## WSSe (P-6m2)
DFT-LDA results
remark: without LO-TO splitting
highest optical phonon frequency at Γ: 431 cm⁻¹
expt.: WSSe (Janus 2H-type monolayer, P3m1): highest zone-centre phonon 423 cm⁻¹ (monolayer, 10 K, Raman)